Formula	expt.	Functional	Calculated bandgap energy [eV]
rutile tin(IV) oxide	band gap = 3.59 eV	HSE06@PBE	2.8